Computed values

compound & symmetry & theory & atomic volume [Å³/atom] & observed \\
\hline
PtFe & No. 166 & SevenNet-l3i5 (machine-learned potential) & 14.3 & PtFe (P4/mmm): volume 13.70 Å³/atom (diffraction) \\